Relaxed structures from a DFT study of interstitial W in Sb2S3 (Pnma)

They can include metastable forms and reference structures, such as a clean host or a free molecule. Learned potentials proposed many of the starting structures, and made any amorphous part.

A periodic cell (S72Sb48W, charge +4, atomic moments summing to 1.3 μB), relaxed in r2SCAN+rVV10:
121
Lattice="0 11.4668 -11.2231 0 -11.4668 -11.2231 -11.522 0 -11.2231" pbc="T T T"
Sb -9.656 -1.132 -28.122
S -7.74 1.457 -27.015
S -7.629 -2.254 -26.391
Sb -9.657 2.547 -25.748
S -9.484 -5.226 -25.602
S -9.718 6.306 -25.581
S -9.656 0.508 -24.238
S -5.815 0.484 -24.241
Sb -9.426 -3.202 -24.145
Sb -5.711 -3.193 -23.936
S -7.702 3.419 -23.497
S -11.336 -4.325 -22.896
S -7.596 -4.346 -22.762
S -7.785 7.156 -22.739
Sb -7.756 1.142 -22.541
Sb -11.399 -10.299 -22.448
Sb -3.962 1.192 -22.432
Sb -9.573 -6.968 -21.716
Sb -9.626 4.535 -21.677
Sb -5.788 4.554 -21.713
S -9.374 -1.441 -21.46
S -5.679 -1.454 -21.377
S -1.944 -1.471 -21.391
S -9.723 10.03 -21.396
S -9.65 -9.291 -20.797
S -5.708 2.229 -20.799
Sb -11.126 -3.035 -20.732
S -9.588 2.272 -20.685
S -1.925 2.257 -20.739
Sb -7.837 8.874 -20.169
Sb -7.555 -2.57 -20.137
Sb -3.805 -2.595 -20.107
S -11.52 -6.315 -19.994
S -7.753 -6.324 -19.969
S -7.606 5.153 -19.958
S -3.831 5.16 -19.979
S -3.881 -6.25 -19.936
S -11.508 5.214 -19.932
S -3.836 -0.556 -18.587
S -7.66 -0.548 -18.591
S -0.067 -0.548 -18.612
S -7.802 10.925 -18.598
Sb -11.517 3.179 -18.429
Sb -3.81 3.161 -18.36
Sb -0.023 3.165 -18.378
Sb -7.712 -8.282 -18.327
Sb -7.645 3.174 -18.343
S -5.74 8.084 -17.883
S -1.943 -3.489 -17.757
S -9.631 -3.441 -17.789
S -9.68 8.003 -17.763
S -5.74 -3.462 -17.739
S -1.924 -7.16 -17.16
S -9.551 4.288 -17.168
S -9.655 -7.147 -17.133
S -5.818 -7.149 -17.147
S -5.707 4.309 -17.124
S -1.914 4.302 -17.146
Sb -9.687 -1.169 -16.851
Sb -5.853 -1.154 -16.857
Sb -1.954 -1.165 -16.891
Sb -5.891 10.291 -16.836
Sb -0.036 -4.583 -16.122
Sb -7.777 -4.538 -16.087
Sb -7.686 6.899 -16.147
Sb -3.934 -4.621 -16.012
Sb -3.853 6.922 -16.023
S -3.869 -9.923 -15.835
S -7.634 1.438 -15.783
S -3.818 1.425 -15.807
S -0.028 1.429 -15.808
S -11.515 1.516 -15.844
S -7.753 -2.26 -15.089
S -0.033 -2.372 -14.983
S -3.887 9.235 -15.024
S -3.83 -2.364 -14.942
Sb -5.827 -8.922 -14.456
Sb -1.927 -8.828 -14.487
Sb -9.551 2.525 -14.46
Sb -5.728 2.535 -14.524
Sb -1.927 2.499 -14.506
S -5.707 6.298 -14.352
S -1.939 -5.262 -14.26
S -5.842 -5.211 -14.271
S -1.948 6.275 -14.329
S -1.929 -11.107 -13.301
Sb -1.956 -3.058 -13.169
S -9.567 0.463 -13.025
S -5.696 0.481 -13.01
S -1.91 0.483 -12.969
Sb -5.912 -3.156 -12.836
Sb -9.671 -3.19 -12.749
Sb -1.943 8.223 -12.696
S -3.82 -8.093 -12.332
S -0.025 -8.104 -12.33
S -7.672 3.368 -12.285
S -3.828 3.392 -12.184
S -0.014 3.435 -12.185
S -3.936 -4.193 -11.556
S -3.841 7.112 -11.479
S -0.032 7.123 -11.486
Sb -7.613 1.107 -11.302
Sb -3.845 1.131 -11.212
Sb -0.005 1.17 -11.189
Sb -1.914 -6.955 -10.482
Sb -1.917 4.54 -10.453
Sb -5.736 4.511 -10.447
S -1.581 -1.65 -10.19
S -5.931 -1.48 -10.109
S -5.786 2.235 -9.486
S -1.921 2.287 -9.431
Sb -4.351 -3.195 -9.215
Sb -0.068 8.864 -8.93
W -2.058 -1.519 -7.921
S -3.793 -0.261 -7.464
S -0.112 -0.468 -7.43
Sb -3.857 3.208 -7.177
S -1.955 -3.459 -6.795
Sb -0.049 -4.511 -4.925
Sb -1.949 -0.617 -4.452
S -0.019 -2.236 -3.813

A periodic cell (S36Sb24W, charge +5, atomic moments summing to 0.5 μB), relaxed in r2SCAN+rVV10 with forces of up to 0.26 eV/Å left:
61
Lattice="0 0 -11.2231 0 -11.4668 0 -11.522 0 0" pbc="T T T"
Sb -11.425 -10.284 -11.169
Sb -3.942 -10.295 -11.155
Sb -9.579 -6.99 -10.468
Sb -1.897 -6.967 -10.526
Sb -5.761 -6.948 -10.468
S -9.582 -1.459 -10.203
S -5.823 -1.505 -10.151
S -1.689 -1.649 -10.144
S -9.626 -9.31 -9.552
S -5.741 -9.284 -9.583
S -1.917 -9.168 -9.456
Sb -11.255 -3.117 -9.437
Sb -4.366 -3.357 -9.178
Sb -7.697 -2.633 -8.986
S -7.675 -6.367 -8.767
S -11.475 -6.277 -8.787
S -3.867 -6.274 -8.78
W -2.002 -1.481 -7.864
S -3.775 -0.261 -7.542
S -7.716 -0.573 -7.362
S -0.177 -0.358 -7.392
Sb -11.515 -8.26 -7.167
Sb -3.801 -8.261 -7.102
Sb -7.658 -8.3 -7.041
S -1.954 -3.381 -6.746
S -5.687 -3.422 -6.552
S -9.67 -3.447 -6.548
S -9.571 -7.141 -5.9
S -5.747 -7.126 -5.888
S -1.888 -7.088 -5.939
Sb -9.546 -1.186 -5.588
Sb -5.902 -1.144 -5.641
Sb -7.691 -4.578 -4.953
Sb -11.468 -4.519 -4.857
Sb -3.901 -4.54 -4.764
S -0.08 -9.957 -4.658
S -3.815 -9.924 -4.659
S -7.688 -10.031 -4.564
Sb -1.917 -0.519 -4.423
S -7.669 -2.186 -3.997
S -0.006 -2.259 -3.729
S -3.806 -2.288 -3.633
Sb -1.929 -8.794 -3.252
Sb -9.587 -8.968 -3.215
Sb -5.801 -8.945 -3.208
S -9.575 -5.127 -3.161
S -5.793 -5.12 -3.111
S -1.918 -5.235 -3.033
S -1.929 -11.081 -2.054
S -9.639 -11.038 -1.803
S -5.72 -11.03 -1.794
Sb -1.951 -3.163 -1.756
Sb -9.489 -3.113 -1.591
Sb -5.834 -3.09 -1.515
S -7.689 -8.144 -1.159
S -3.807 -8.11 -1.062
S -0.033 -8.096 -1.077
S -11.361 -4.364 -0.426
S -7.674 -4.342 -0.314
S -3.915 -4.275 -0.336
Sb -7.677 -10.397 -0.124

A periodic cell (S72Sb48W, charge +5, atomic moments summing to 0.5 μB), relaxed in r2SCAN+rVV10:
121
Lattice="0 11.4668 -11.2231 0 -11.4668 -11.2231 -11.522 0 -11.2231" pbc="T T T"
Sb -9.668 -1.119 -28.163
S -7.721 1.452 -27.046
S -7.626 -2.236 -26.427
Sb -9.642 2.538 -25.775
S -9.472 -5.212 -25.625
S -9.702 6.311 -25.58
S -9.659 0.498 -24.267
S -5.816 0.47 -24.256
Sb -9.424 -3.206 -24.145
Sb -5.727 -3.162 -23.927
S -7.696 3.402 -23.518
S -11.318 -4.341 -22.923
S -7.598 -4.358 -22.782
S -7.801 7.124 -22.754
Sb -7.761 1.129 -22.559
Sb -11.403 -10.299 -22.45
Sb -3.977 1.19 -22.429
Sb -9.58 -6.979 -21.746
Sb -9.612 4.524 -21.673
Sb -5.785 4.53 -21.726
S -9.442 -1.453 -21.423
S -5.718 -1.464 -21.393
S -1.952 -1.48 -21.408
S -9.728 10.016 -21.417
S -9.651 -9.301 -20.817
S -5.72 2.203 -20.805
S -1.923 2.251 -20.763
Sb -11.168 -3.103 -20.749
S -9.586 2.258 -20.696
Sb -3.824 -2.63 -20.167
Sb -7.821 8.853 -20.203
Sb -7.596 -2.59 -20.139
S -11.519 -6.316 -20.026
S -7.757 -6.328 -19.996
S -3.886 -6.246 -19.973
S -11.512 5.229 -19.96
S -7.607 5.153 -19.97
S -3.83 5.151 -20.008
S -3.826 -0.559 -18.65
S -0.069 -0.561 -18.648
S -7.635 -0.541 -18.606
S -7.801 10.914 -18.622
Sb -11.519 3.202 -18.453
Sb -7.656 3.173 -18.361
Sb -3.813 3.168 -18.354
Sb -0.026 3.179 -18.384
Sb -7.712 -8.285 -18.349
S -5.725 8.079 -17.869
S -5.731 -3.451 -17.767
S -1.951 -3.503 -17.772
S -9.664 -3.402 -17.824
S -9.68 8.002 -17.781
S -1.94 -7.159 -17.174
S -9.649 -7.136 -17.151
S -5.82 -7.148 -17.178
S -9.555 4.303 -17.186
S -1.917 4.332 -17.167
S -5.715 4.316 -17.136
Sb -1.938 -1.166 -16.926
Sb -5.763 -1.104 -16.948
Sb -9.509 -1.208 -16.758
Sb -5.936 10.29 -16.845
Sb -7.749 -4.546 -16.171
Sb -7.669 6.906 -16.191
Sb -3.901 -4.63 -16.065
Sb -0.014 -4.605 -16.144
Sb -3.849 6.941 -15.987
S -3.863 -9.932 -15.88
S -7.653 1.444 -15.815
S -3.815 1.44 -15.845
S -0.023 1.44 -15.847
S -7.758 -2.234 -15.157
S -3.833 -2.374 -14.967
S -0.043 -2.376 -15.013
S -3.887 9.252 -14.993
Sb -5.813 -8.94 -14.47
Sb -1.932 -8.827 -14.54
Sb -9.572 2.523 -14.474
Sb -5.735 2.534 -14.548
Sb -1.921 2.509 -14.535
S -5.693 6.31 -14.365
S -1.943 -5.255 -14.279
S -5.91 -5.195 -14.348
S -1.939 6.281 -14.283
S -1.944 -11.106 -13.328
Sb -1.966 -3.028 -13.247
S -9.574 0.457 -13.051
S -5.692 0.479 -13.046
S -1.911 0.485 -13.011
Sb -5.934 -3.18 -12.848
Sb -9.678 -3.156 -12.704
Sb -1.945 8.269 -12.691
S -0.037 -8.114 -12.351
S -3.829 -8.101 -12.335
S -7.682 3.364 -12.321
S -3.833 3.398 -12.222
S -0.006 3.435 -12.219
S -3.989 -4.238 -11.642
S -3.854 7.141 -11.486
S -0.028 7.141 -11.487
Sb -7.607 1.101 -11.344
Sb -3.84 1.14 -11.244
Sb -0.013 1.169 -11.244
Sb -1.918 -6.967 -10.516
Sb -5.75 4.512 -10.472
Sb -1.919 4.54 -10.499
S -1.617 -1.656 -10.204
S -5.945 -1.487 -10.157
S -5.79 2.236 -9.515
S -1.927 2.305 -9.461
Sb -4.434 -3.3 -9.309
Sb -0.073 8.835 -8.964
W -1.968 -1.391 -7.941
S -3.771 -0.221 -7.611
S -0.166 -0.269 -7.444
Sb -3.86 3.209 -7.223
S -1.936 -3.293 -6.843
Sb -0.009 -4.527 -4.786
S -0.012 1.537 -4.653
Sb -1.962 -0.616 -4.438
S -0.004 -2.218 -3.778

A periodic cell (S36Sb24W, charge +6), relaxed in HSE06:
61
Lattice="0 0 -11.2231 0 -11.4668 0 -11.522 0 0" pbc="T T T"
Sb -11.418 -10.288 -11.114
Sb -3.974 -10.292 -11.139
Sb -1.921 -7.009 -10.585
Sb -9.581 -7.005 -10.496
Sb -5.788 -6.998 -10.489
S -9.59 -1.576 -10.103
S -5.794 -1.595 -10.127
S -1.948 -1.743 -9.966
S -9.63 -9.306 -9.576
S -5.76 -9.307 -9.598
S -1.932 -9.145 -9.451
Sb -11.301 -3.223 -9.389
Sb -4.08 -3.239 -9.393
S -11.46 -6.284 -8.853
S -3.925 -6.279 -8.85
S -7.688 -6.404 -8.806
Sb -7.685 -2.648 -8.834
W -1.929 -1.27 -7.679
S -0.062 -0.199 -7.476
S -3.765 -0.148 -7.466
S -7.678 -0.587 -7.332
Sb -3.815 -8.187 -7.156
Sb -0.012 -8.187 -7.17
Sb -7.68 -8.254 -7.036
S -1.935 -3.194 -6.666
S -9.679 -3.4 -6.559
S -5.662 -3.411 -6.556
S -1.911 -7.039 -5.981
S -9.586 -7.12 -5.899
S -5.769 -7.118 -5.898
Sb -9.487 -1.175 -5.584
Sb -5.866 -1.181 -5.594
Sb -7.662 -4.572 -5.01
Sb -11.431 -4.513 -4.788
Sb -3.897 -4.533 -4.775
S -3.797 -9.92 -4.657
S -0.104 -9.94 -4.669
S -7.706 -10.055 -4.557
Sb -1.911 -0.453 -4.431
S -7.665 -2.205 -4.025
S -0.04 -2.275 -3.662
S -3.781 -2.308 -3.639
Sb -1.946 -8.815 -3.252
Sb -9.587 -9.023 -3.197
Sb -5.819 -9.014 -3.2
S -9.554 -5.095 -3.173
S -5.798 -5.113 -3.174
S -1.906 -5.226 -3.046
S -1.936 -11.093 -2.084
Sb -1.922 -3.133 -1.859
S -9.672 -11.06 -1.771
S -5.724 -11.056 -1.774
Sb -5.878 -3.147 -1.559
Sb -9.463 -3.141 -1.547
S -7.706 -8.22 -1.178
S -3.811 -8.148 -1.062
S -0.056 -8.152 -1.049
S -7.67 -4.399 -0.359
S -11.349 -4.344 -0.411
S -3.964 -4.335 -0.424
Sb -7.7 -10.445 -0.157

A periodic cell (S36Sb24W, charge +5, net moment 1 μB), relaxed in HSE06 with forces of up to 0.35 eV/Å left:
61
Lattice="0 0 -11.2231 0 -11.4668 0 -11.522 0 0" pbc="T T T"
Sb -9.621 -7.045 -10.593
Sb -5.736 -7.058 -10.384
Sb -1.992 -7.04 -10.367
S -5.486 -1.207 -10.071
S -2.213 -1.194 -10.061
S -9.601 -1.495 -10.024
S -9.628 -9.33 -9.608
S -5.685 -9.418 -9.428
S -2.029 -9.418 -9.45
Sb -3.839 -2.917 -9.4
W -3.852 -10.994 -9.242
S -7.656 -6.42 -8.818
S -0.065 -6.416 -8.812
S -3.85 -6.279 -8.691
Sb -11.452 -2.466 -8.624
Sb -7.733 -2.453 -8.638
S -7.624 -0.407 -7.277
S -0.039 -0.406 -7.271
S -3.85 -0.235 -7.193
Sb -11.51 -8.287 -7.107
Sb -7.687 -8.286 -7.108
Sb -3.83 -8.169 -6.959
S -9.595 -3.241 -6.846
S -5.726 -3.312 -6.503
S -1.919 -3.301 -6.509
S -9.602 -7.126 -5.99
S -5.832 -7.081 -5.878
S -1.823 -7.085 -5.863
Sb -9.578 -0.968 -5.73
Sb -5.887 -1.191 -5.291
Sb -1.743 -1.178 -5.304
Sb -3.815 -4.422 -4.997
Sb -7.61 -4.566 -4.738
Sb -0.008 -4.562 -4.733
S -11.483 -9.976 -4.587
S -7.78 -9.978 -4.599
S -3.877 -9.809 -4.627
S -3.83 -2.278 -3.799
S -11.454 -2.238 -3.84
S -7.71 -2.25 -3.838
Sb -5.843 -8.802 -3.396
Sb -1.901 -8.801 -3.39
Sb -9.629 -8.902 -3.29
S -5.758 -5.163 -3.121
S -1.874 -5.151 -3.117
S -9.584 -5.081 -3.058
S -5.832 -11.01 -2.076
S -1.901 -11.007 -2.075
S -9.62 -10.971 -1.81
Sb -5.839 -3.169 -1.654
Sb -1.782 -3.167 -1.647
S -3.869 -8.053 -1.283
Sb -9.569 -3.177 -1.35
S -7.644 -8.129 -0.958
S -0.069 -8.134 -0.981
Sb -3.871 -10.377 -0.788
S -3.808 -4.261 -0.374
S -7.607 -4.256 -0.243
S -0.005 -4.252 -0.237
Sb -11.471 -10.375 -0.067
Sb -7.802 -10.382 -0.055

A periodic cell (S36Sb24W, charge +4, net moment 2 μB), relaxed in HSE06 with forces of up to 0.12 eV/Å left:
61
Lattice="0 0 -11.2231 0 -11.4668 0 -11.522 0 0" pbc="T T T"
Sb -9.627 -7.055 -10.586
Sb -5.741 -7.096 -10.389
Sb -1.98 -7.098 -10.356
S -9.598 -1.505 -10.056
S -5.535 -1.306 -10.068
S -2.219 -1.266 -10.107
S -9.625 -9.352 -9.618
S -5.697 -9.433 -9.408
S -2.008 -9.421 -9.356
Sb -3.842 -2.977 -9.401
W -3.871 -11.056 -9.312
S -7.666 -6.447 -8.816
S -0.042 -6.438 -8.802
S -3.857 -6.329 -8.685
Sb -11.452 -2.484 -8.67
Sb -7.717 -2.492 -8.705
S -7.646 -0.463 -7.305
S -0.021 -0.442 -7.294
S -3.828 -0.425 -7.214
Sb -11.495 -8.331 -7.12
Sb -7.697 -8.321 -7.109
Sb -3.829 -8.245 -7
S -9.615 -3.303 -6.835
S -5.748 -3.385 -6.545
S -1.9 -3.349 -6.539
S -9.593 -7.152 -5.978
S -1.828 -7.154 -5.889
S -5.828 -7.148 -5.888
Sb -9.583 -1.082 -5.689
Sb -5.823 -1.189 -5.464
Sb -1.807 -1.164 -5.427
Sb -3.806 -4.458 -5.012
Sb -7.611 -4.582 -4.777
Sb -0.003 -4.576 -4.768
S -11.491 -10.011 -4.58
S -7.777 -10.018 -4.587
S -3.881 -9.872 -4.632
S -7.694 -2.299 -3.857
S -3.829 -2.304 -3.857
S -11.476 -2.291 -3.847
Sb -5.843 -8.845 -3.407
Sb -1.908 -8.845 -3.401
Sb -9.631 -8.934 -3.285
S -5.748 -5.196 -3.153
S -9.585 -5.174 -3.075
S -1.885 -5.193 -3.146
S -5.823 -11.046 -2.067
S -1.909 -11.039 -2.064
S -9.631 -10.995 -1.791
Sb -5.842 -3.198 -1.698
Sb -1.785 -3.207 -1.682
Sb -9.573 -3.24 -1.461
S -3.862 -8.085 -1.249
S -7.649 -8.161 -0.967
S -0.069 -8.16 -0.981
Sb -3.87 -10.409 -0.785
S -3.817 -4.301 -0.384
S -7.608 -4.276 -0.283
S -0.006 -4.276 -0.271
Sb -7.795 -10.411 -0.052
Sb -11.481 -10.39 -0.036

A periodic cell (S36Sb24W, charge +3, net moment 3 μB), relaxed in HSE06:
61
Lattice="0 0 -11.2231 0 -11.4668 0 -11.522 0 0" pbc="T T T"
Sb -9.607 -6.979 -10.572
Sb -5.726 -7.033 -10.397
Sb -1.965 -7.023 -10.38
S -9.614 -1.422 -10.059
S -5.55 -1.27 -10.057
S -2.155 -1.269 -10.051
S -9.615 -9.28 -9.611
W -3.852 -10.944 -9.441
S -5.729 -9.333 -9.373
S -1.967 -9.338 -9.375
Sb -3.848 -2.673 -8.865
S -7.668 -6.397 -8.805
S -0.025 -6.391 -8.798
S -3.842 -6.278 -8.682
Sb -11.501 -2.41 -8.712
Sb -7.716 -2.408 -8.713
S -3.847 -0.628 -7.299
S -7.645 -0.416 -7.275
S -0.037 -0.417 -7.273
Sb -11.483 -8.289 -7.131
Sb -7.696 -8.288 -7.133
Sb -3.821 -8.234 -7.095
S -9.602 -3.277 -6.773
S -5.771 -3.386 -6.512
S -1.897 -3.382 -6.517
S -9.587 -7.109 -5.97
S -5.801 -7.141 -5.92
S -1.841 -7.139 -5.912
Sb -9.598 -1.09 -5.622
Sb -5.838 -1.17 -5.454
Sb -1.832 -1.171 -5.447
Sb -3.823 -4.481 -4.886
Sb -11.515 -4.535 -4.76
Sb -7.65 -4.539 -4.754
S -3.875 -9.872 -4.657
S -11.487 -9.97 -4.582
S -7.766 -9.971 -4.586
S -7.716 -2.253 -3.859
S -11.481 -2.247 -3.862
S -3.836 -2.292 -3.817
Sb -5.826 -8.797 -3.463
Sb -1.907 -8.803 -3.454
Sb -9.623 -8.892 -3.274
S -5.777 -5.174 -3.109
S -1.873 -5.166 -3.11
S -9.592 -5.133 -3.038
S -5.812 -10.972 -2.067
S -1.904 -10.976 -2.071
S -9.613 -10.943 -1.787
Sb -5.745 -3.214 -1.556
Sb -1.891 -3.216 -1.55
Sb -9.58 -3.202 -1.424
S -3.854 -7.969 -1.259
S -7.637 -8.088 -0.985
S -0.062 -8.094 -0.994
Sb -3.856 -10.3 -0.822
S -3.816 -4.283 -0.299
S -7.624 -4.252 -0.227
S -0.007 -4.256 -0.22
Sb -11.469 -10.321 -0.028
Sb -7.763 -10.33 -0.047

A periodic cell (S36Sb24W, charge +2), relaxed in HSE06 with forces of up to 0.13 eV/Å left:
61
Lattice="0 0 -11.2231 0 -11.4668 0 -11.522 0 0" pbc="T T T"
Sb -5.868 -6.954 -10.76
Sb -1.869 -6.963 -10.762
Sb -9.622 -6.87 -10.546
S -1.692 -1.255 -10.204
S -5.992 -1.287 -10.133
S -9.614 -1.429 -10.049
S -5.812 -9.171 -9.714
S -1.931 -9.162 -9.704
W -3.839 -1.963 -9.75
S -9.62 -9.129 -9.607
S -3.892 -6.445 -9.026
Sb -7.72 -2.66 -8.994
Sb -11.519 -2.603 -8.967
S -7.677 -6.261 -8.89
S -0.033 -6.26 -8.892
Sb -3.8 -3.954 -8.092
S -3.792 -1.047 -7.514
Sb -7.675 -8.215 -7.324
Sb -0.003 -8.212 -7.323
S -7.721 -0.65 -7.31
S -11.464 -0.634 -7.28
Sb -3.84 -8.266 -7.155
S -5.913 -3.59 -6.378
S -9.574 -3.561 -6.31
S -1.707 -3.557 -6.282
S -9.599 -7.148 -6.069
S -1.931 -7.098 -6.06
S -5.747 -7.111 -6.048
Sb -5.789 -1.264 -5.711
Sb -9.576 -1.195 -5.614
Sb -1.825 -1.244 -5.595
S -7.711 -10.013 -4.709
S -3.878 -9.985 -4.741
S -0.053 -9.997 -4.716
Sb -11.397 -4.604 -4.639
Sb -7.697 -4.633 -4.615
Sb -3.777 -4.625 -4.475
S -7.598 -2.331 -3.711
S -3.811 -2.312 -3.701
S -0.005 -2.314 -3.665
Sb -9.636 -8.972 -3.448
Sb -5.812 -8.966 -3.43
Sb -1.946 -8.951 -3.428
S -5.683 -5.155 -2.796
S -1.925 -5.194 -2.803
S -9.546 -5.127 -2.841
S -9.635 -10.931 -1.925
S -5.779 -10.94 -1.886
S -1.947 -10.928 -1.892
Sb -1.743 -3.005 -1.655
Sb -5.849 -2.923 -1.727
Sb -9.557 -3.039 -1.432
S -7.73 -8.03 -1.186
S -3.86 -8.038 -1.187
S -0.007 -8.004 -1.185
Sb -3.87 -10.26 -0.157
Sb -0.018 -10.239 -0.178
S -11.471 -4.143 -0.231
S -7.624 -4.099 -0.228
Sb -7.718 -10.246 -0.149
S -3.814 -3.709 -0.013

A periodic cell (S36Sb24W, charge +1, net moment 1 μB), relaxed in HSE06:
61
Lattice="0 0 -11.2231 0 -11.4668 0 -11.522 0 0" pbc="T T T"
Sb -3.869 -10.44 -10.989
Sb -9.615 -6.968 -10.475
Sb -5.833 -6.951 -10.462
Sb -1.851 -6.937 -10.459
S -9.633 -1.484 -10.191
S -1.953 -1.553 -10.142
S -5.788 -1.544 -10.148
S -9.599 -9.256 -9.534
S -5.817 -9.18 -9.419
S -1.878 -9.146 -9.38
Sb -3.869 -2.662 -8.893
Sb -7.733 -2.575 -8.912
Sb -0.001 -2.576 -8.896
S -11.476 -6.337 -8.701
S -7.709 -6.338 -8.705
S -3.869 -6.289 -8.717
Sb -3.842 -8.359 -7.439
S -3.859 -0.651 -7.431
S -11.511 -0.588 -7.396
S -7.724 -0.593 -7.397
Sb -11.471 -8.37 -7.24
Sb -7.728 -8.356 -7.23
S -9.607 -3.478 -6.579
S -5.794 -3.487 -6.628
S -1.904 -3.487 -6.637
S -5.763 -7.259 -5.992
S -1.913 -7.236 -6.04
S -9.59 -7.25 -5.931
Sb -5.788 -1.242 -5.678
Sb -1.911 -1.248 -5.672
Sb -9.609 -1.226 -5.639
S -3.855 -10.255 -4.952
Sb -3.849 -4.515 -4.863
Sb -11.515 -4.575 -4.826
Sb -7.692 -4.574 -4.828
S -0.064 -10.06 -4.551
S -7.685 -10.037 -4.488
S -7.693 -2.319 -3.887
S -3.852 -2.267 -3.93
S -0.015 -2.318 -3.895
Sb -1.472 -8.15 -3.675
Sb -6.235 -8.14 -3.639
Sb -9.656 -8.922 -3.491
S -9.608 -5.214 -3.104
S -5.721 -5.11 -3.113
S -1.968 -5.115 -3.117
W -3.842 -9.645 -2.917
S -9.667 -10.898 -1.774
S -5.477 -10.944 -1.688
S -2.174 -10.919 -1.695
Sb -9.593 -3.231 -1.583
Sb -1.919 -3.157 -1.518
Sb -5.742 -3.138 -1.525
S -7.672 -8.053 -0.966
S -3.835 -8.16 -0.863
S -0.039 -8.022 -0.901
S -7.655 -4.304 -0.344
S -3.833 -4.289 -0.334
S -0.003 -4.318 -0.338
Sb -7.749 -10.316 -0.095
Sb -0.035 -10.322 -0.091

A periodic cell (S36Sb24W), relaxed in HSE06:
61
Lattice="0 0 -11.2231 0 -11.4668 0 -11.522 0 0" pbc="T T T"
Sb -11.517 -10.099 -11.043
Sb -2.053 -6.903 -10.436
Sb -9.56 -6.836 -10.384
Sb -5.807 -6.543 -10.29
S -5.804 -1.539 -10.242
S -9.638 -1.42 -10.22
S -1.985 -1.431 -10.213
S -9.66 -9.131 -9.575
S -1.864 -9.131 -9.499
Sb -7.752 -2.595 -9.033
Sb -3.863 -2.617 -9.021
Sb -0.046 -2.509 -8.969
S -5.802 -9.856 -8.941
S -11.491 -6.214 -8.699
S -7.575 -6.281 -8.546
S -4.078 -6.243 -8.538
W -5.791 -7.987 -7.919
S -0.03 -0.503 -7.46
S -7.691 -0.651 -7.424
S -3.894 -0.659 -7.432
Sb -11.504 -8.144 -7.116
Sb -3.353 -9.079 -6.857
Sb -8.204 -9.059 -6.799
S -9.646 -3.409 -6.676
S -1.923 -3.406 -6.686
S -5.779 -3.467 -6.61
S -1.968 -7.163 -5.977
S -9.553 -7.137 -5.91
S -5.774 -6.945 -5.681
Sb -9.633 -1.164 -5.738
Sb -1.951 -1.157 -5.744
Sb -5.789 -1.238 -5.612
Sb -7.69 -4.539 -4.927
Sb -3.892 -4.538 -4.929
Sb -0.026 -4.524 -4.906
S -7.629 -9.803 -4.477
S -3.964 -9.834 -4.549
S -0.039 -9.904 -4.374
S -0.026 -2.272 -3.973
S -7.72 -2.257 -3.94
S -3.85 -2.256 -3.946
Sb -5.78 -8.268 -3.607
Sb -1.943 -8.785 -3.206
Sb -9.684 -8.723 -3.16
S -9.642 -5.142 -3.156
S -5.783 -5.073 -3.165
S -1.908 -5.144 -3.157
S -5.766 -10.744 -1.914
S -9.546 -10.823 -1.809
S -2.057 -10.849 -1.819
Sb -1.891 -3.163 -1.657
Sb -9.642 -3.15 -1.667
Sb -5.762 -3.074 -1.62
S -7.712 -7.888 -0.979
S -0.052 -7.911 -0.986
S -3.863 -7.903 -0.876
S -11.519 -4.237 -0.364
S -7.704 -4.196 -0.426
S -3.823 -4.219 -0.431
Sb -3.916 -10.27 -0.273
Sb -7.652 -10.214 -0.3

A periodic cell (S36Sb24W, charge -1, net moment 1 μB), relaxed in HSE06:
61
Lattice="0 0 -11.2231 0 -11.4668 0 -11.522 0 0" pbc="T T T"
Sb -0.023 -10.116 -11.131
Sb -2.155 -6.853 -10.289
Sb -9.508 -6.809 -10.253
Sb -5.816 -6.563 -10.343
S -5.797 -1.571 -10.256
S -9.635 -1.439 -10.227
S -1.977 -1.448 -10.227
S -9.709 -9.12 -9.543
S -1.837 -9.109 -9.478
S -5.804 -9.792 -9.165
Sb -7.75 -2.622 -9.036
Sb -3.855 -2.641 -9.03
Sb -0.041 -2.534 -8.987
S -11.498 -6.184 -8.616
S -4.034 -6.222 -8.555
S -7.591 -6.238 -8.548
W -5.796 -7.944 -7.953
S -7.678 -0.659 -7.463
S -3.891 -0.667 -7.471
S -0.029 -0.509 -7.495
Sb -11.505 -8.152 -7.082
Sb -8.15 -9.088 -6.792
Sb -3.4 -9.103 -6.845
S -9.635 -3.4 -6.707
S -1.927 -3.403 -6.71
S -5.773 -3.478 -6.633
S -2.001 -7.179 -5.982
S -9.519 -7.163 -5.924
Sb -9.619 -1.149 -5.775
Sb -1.95 -1.143 -5.787
S -5.774 -6.931 -5.707
Sb -5.781 -1.235 -5.641
Sb -7.688 -4.543 -4.942
Sb -3.886 -4.536 -4.945
Sb -0.023 -4.521 -4.929
S -3.991 -9.872 -4.547
S -7.587 -9.848 -4.478
S -0.057 -9.834 -4.375
S -0.02 -2.263 -4.016
S -7.716 -2.248 -3.972
S -3.85 -2.248 -3.97
Sb -5.775 -8.316 -3.65
S -9.646 -5.121 -3.176
S -5.783 -5.062 -3.183
S -1.891 -5.127 -3.179
Sb -1.926 -8.776 -3.105
Sb -9.723 -8.729 -3.077
S -9.554 -10.824 -1.792
S -5.764 -10.765 -1.782
S -2.057 -10.844 -1.774
Sb -9.646 -3.125 -1.683
Sb -1.878 -3.138 -1.677
Sb -5.759 -3.061 -1.637
S -0.053 -7.977 -1.133
S -7.674 -7.908 -0.85
S -3.905 -7.917 -0.759
S -7.711 -4.191 -0.465
S -3.806 -4.214 -0.473
S -11.516 -4.226 -0.392
Sb -7.632 -10.238 -0.155
Sb -3.962 -10.287 -0.116
